According to r2SCAN, Co6Ga5Ge (Cmmm) has a magnetic moment per atom of 0.3 μ_B/atom. According to r2SCAN+SOC, a Bi_{Ta} center in Hf1 N1 Ta1 (P4/nmm, No. 129) (substitution level 1/8) has a density of electronic states g(E) within roughly 0.4 eV on either side of the Fermi level of 0.487 states/eV per atom. At the HSE06 level, Al3 C3 Dy1 (P63/mmc, No. 194) (remark: doubtful: the cells may be in different spin or electronic states, so their differences needn't come from the stated change) shows a density of electronic states g(E) within roughly 0.4 eV on either side of the Fermi level of 0.296 states/eV per atom, a spin polarization around the Fermi energy of -94.79 % and a largest local magnetic moment (spin contribution) of 4.948 μB. At the r2SCAN level, the (010) face of Rh2 Y2 Zn1 (Immm, No. 71) (t_film = 5.8 Å) shows a surface energy σ of 1.5 J/m². At the PBEsol level, Mo1 P1 (Pnma, No. 62) shows a theoretical energy band gap of 0.0 eV. As measured, Mo1 P1 (P-6m2) has a band gap of 0 eV (a metal, no gap). According to PBEsol, a neutral C_{i} center in ordered Hf0.5Ti1.5AlC (P3m1, No. 156) (supercell of 32 atoms) has a density of electronic states g(E) within roughly 0.4 eV on either side of the Fermi level of 0.413 states/eV per atom. At the r2SCAN level, TiTa4Nb5 (P4/mmm) shows a unit-cell parameter a of 3.297 Å, a lattice constant c of 16.51 Å, a ρ of 11.44 g/cm³, a mean nearest-neighbour distance of 2.851 Å and a minimum distance between any two atoms of 2.837 Å. At the LDA level, a 2D form of I3 Ni1 (R-3, No. 148) (1-layer) (remark: doubtful: it includes the strain energy of another functional's geometry) shows a formation energy per atom of -0.4 eV/atom. According to PBEsol, a neutral Cu_{Ru} center in Al4 Cu3 Ru1 (P4/mmm, No. 123) (supercell of 32 atoms) has a density of electronic states g(E) within roughly 0.4 eV on either side of the Fermi level of 0.292 states/eV per atom. At the LDA level, B1 C1 Nb1 (P-6m2, No. 187) (remark: doubtful: it includes the strain energy of another functional's geometry) shows a formation energy per atom of -0.2 eV/atom. At the SOGGA level, the (100) face of Ba2 Bi2 S5 (C2/m, No. 12) (t_film = 11.8 Å) shows a theoretical lowest direct band-gap energy E_dir of 1.308 eV. At the PBEsol level, a neutral Ge vacancy in ZrGe2Si3N8 (Imm2) (28-atom cell) (remark: doubtful: the moment doesn't fit the electron count, so bands are partly filled on this k-mesh) shows a total spin moment ms of the cell of 0.878 μB and a largest local magnetic moment (spin contribution) of 0.218 μB. According to PET-OMAD-S (machine-learned potential), a neutral Re-on-S antisite (site 2 of 4) in TaNb2ReS8 (Imm2) (24-atom cell, from the pure elements) (remark: doubtful: it includes the strain energy of another functional's geometry) has an E_form of 4.8 eV. According to HSE06, Ag2 F6 Ga1 Pd1 (P-1, No. 2) has a theoretical energy band gap of 0.0 eV. According to r2SCAN+SOC, Lu substituting for Y in MgYCu (P-62m) (11.1% Lu) has a density of electronic states g(E) within roughly 0.4 eV on either side of the Fermi level of 0.794 states/eV per atom. At the r2SCAN+D3(BJ)-ATM level, the (10-10) face of N2 O1 Ti6 (P-31m, No. 162) (t_film = 17.8 Å) shows a workfunction of 3.1 eV. At the MACE-MPA-0 (machine-learned potential) level, Mo substituting for Ta in TaNi (P4/nmm) (1 in 16) shows a ΔE_sub of 0.6 eV. According to M06-2X, SnGe3S2Te2 (Cm) has a theoretical energy band gap of 2.1 eV. According to r2SCAN, Ti substituting for Cu in delafossite LaCuO2 (R-3m) (1 in 8) has a unit-cell parameter a of 3.855 Å, a lattice constant c of 17.01 Å, a mean dopant-site bond length (CN = 2) of 1.895 Å and a per-atom volume change ΔV/V0 of 0.825 %. At the r2SCAN level, the (001) surface of RhCo3Ni2Al6 (C2/m) (6.1 Å film) (remark: doubtful) shows a workfunction of 4.8 eV. At the PBEsol level, the (11-20) surface of FeIr2 (P-3m1) (4.0 Å film) shows a density of electronic states g(E) within roughly 0.2 eV on either side of the Fermi level of 1.374 states/eV per atom, a spin polarization around the Fermi energy of -7.60 % and a largest local magnetic moment (spin contribution) of 2.540 μB. According to PBEsol, Ag1 I3 Li2 (Cmc21, No. 36) has a ρ of 4.306 g/cm³, a mean nearest-neighbour distance of 2.747 Å, a unit-cell parameter a of 13.49 Å, a cell parameter along the b axis of 7.799 Å, a lattice constant c of 7.367 Å and an avg. distance from Ag to its 4 NNs of 2.796 Å. According to PBEsol, a film with its surfaces parallel to the (10-10) planes of Al3 Co1 Ni2 Zr3 (about 12 Å thick, orientation given in the ordered crystal's axes, with iron in place of the outermost nickel) has a workfunction of 3.9 eV. At the MACE-MPA-0 (machine-learned potential) level, TiWMo4Cr2C8 (Fmm2) shows a bulk modulus B of 337 GPa.